We ran r2SCAN meta-GGA on hexagonal Br3CsMn (P63/mmc) (remark: not the ground state) and found that its a is 7.686 Å and its unit-cell parameter c is 6.521 Å. Experimentally, Br3CsMn (P63/mmc) has a = 7.618, c = 6.519 Å (powder X-ray diffraction).

We ran r2SCAN meta-GGA on Au_Ir in hexagonal Hf5Ir3 (P63/mcm) (8.33% Au-doped) and found that its a is 7.971 Å, its unit-cell parameter c is 5.497 Å, its average distance from the dopant site to its 11 nearest neighbors is 2.961 Å and its lattice volume change on a per-atom basis is 0.696 %.

We ran DFT (PBEsol) on Au substituting for Cu in La3Cu2Zn7 (C2/m) (1 in 6) and found that its a is 9.378 Å, its lattice constant b is 5.416 Å, its unit-cell parameter c is 9.254 Å, its average distance from the dopant site to its 6 nearest neighbors is 2.645 Å and its lattice volume change on a per-atom basis is 1.106 %.

When trigonal AlAsGaSb (P3m1) is calculated with r2SCAN meta-GGA, the a is 4.182 Å and the unit-cell parameter c is 20.53 Å.

When Se substituting for Cu (site 1 of 2) in Cu3AsS4 (I-42m) (1 in 12) is calculated with r2SCAN meta-GGA, the a is 5.258 Å, the unit-cell parameter c is 10.90 Å, the average distance from the dopant site to its 4 nearest neighbors is 2.663 Å and the lattice volume change on a per-atom basis is 3.613 %.

We ran r2SCAN meta-GGA on LaCu5 (F-43m) and found that its a is 7.142 Å.

When Fr2PdSe2 (Immm) is calculated with HSE06 hybrid DFT, the a is 3.891 Å, the lattice constant b is 7.987 Å and the unit-cell parameter c is 10.98 Å.

When CsCl-type BaSe is calculated with HSE06 hybrid DFT, the a is 3.966 Å, the volumetric mass density is 5.758 g/cm^3, the average nearest-neighbor distance ⟨d_NN⟩ is 3.435 Å and the mean nearest-neighbour (NN) distance of selenium for a coordination number of 8 is 3.435 Å. Measurements on BaSe (cubic, Fm-3m) find a density of 5.02 g/cm³ (298 K).

When monoclinic CuP2 (P21/c) is calculated with r2SCAN meta-GGA, the a is 5.765 Å, the lattice constant b is 4.789 Å, the unit-cell parameter c is 7.498 Å, the volumetric mass density is 4.359 g/cm^3, the average nearest-neighbor distance ⟨d_NN⟩ is 2.209 Å and the ∠(a, c) of the conventional cell is 112.5 deg. In the lab, CuP2 (P21/c) shows a = 5.8, b = 4.806, c = 7.526 Å (X-ray diffraction, on the paper's own axes) and a density of 4.2 g/cm³ (CuP2 type, 298 K).

We ran r2SCAN meta-GGA on trigonal Ge3Mg4O16Sn3 (P3m1) and found that its a is 5.998 Å and its unit-cell parameter c is 9.360 Å.

When Y3GaO (Cmcm) is calculated with r2SCAN meta-GGA, the a is 3.690 Å, the lattice constant b is 12.26 Å and the unit-cell parameter c is 9.358 Å.

When V substituting for W in CaWO4 (C2/c) (1 in 4) is calculated with r2SCAN meta-GGA, the a is 7.395 Å, the lattice constant b is 11.41 Å, the unit-cell parameter c is 5.229 Å, the average distance from the dopant site to its 4 nearest neighbors is 1.727 Å and the lattice volume change on a per-atom basis is -0.734 %.

We ran r2SCAN meta-GGA on Sn_In (11-fold site) in tetragonal CaIn5Pd (P4/mmm) (1 of 20 replaced) and found that its a is 4.714 Å, its unit-cell parameter c is 7.511 Å, its average distance from the dopant site to its 11 nearest neighbors is 3.185 Å and its lattice volume change on a per-atom basis is 0.233 %.

When Si_Al (next to 6 Al, 2 Cu and 6 Ru) in monoclinic Al6CuRu5 (C2/m) (1 of 12 replaced) is calculated with r2SCAN meta-GGA, the a is 7.340 Å, the lattice constant b is 12.46 Å, the unit-cell parameter c is 4.189 Å, the average distance from the dopant site to its 14 nearest neighbors is 2.732 Å and the lattice volume change on a per-atom basis is -0.640 %.

We ran HSE06 hybrid DFT on S_O (4-fold site) in orthorhombic perovskite GeO3Zn (1 of 24 replaced) and found that its a is 5.095 Å, its lattice constant b is 7.508 Å, its unit-cell parameter c is 5.013 Å, its average distance from the dopant site to its 4 nearest neighbors is 2.237 Å and its lattice volume change on a per-atom basis is 3.722 %.

When Cu_Mn in rhombohedral MnO6Sc2Ti (R3) (1 of 4 replaced) is calculated with r2SCAN meta-GGA, the a is 5.236 Å, the unit-cell parameter c is 14.12 Å, the average distance from the dopant site to its 3 nearest neighbors is 1.941 Å and the lattice volume change on a per-atom basis is -0.524 %.